Computed values

* BiSbSeTe₂ (P2/m, no. 10), two-dimensional (2D) nanosheet, 3 ML: PBE+D3(BJ) electron affinity χ 4.5 eV
* InAlSe₃ (R32, no. 155), (10-10)-oriented surface, film thickness 7.8 Å: DFT-PBE electron affinity χ 4.7 eV
* YScN2 (P4/mmm), (110) surface, 11.8 Å film: DFT-PBE electron affinity χ 3.1 eV
* zinc-blende ZnS, (110)-oriented surface, film thickness 5.7 Å: WC electron affinity χ 3.6 eV; vs experiment: electron affinity = 3.8 eV ((110) face, photoemission ionisation energy minus band gap)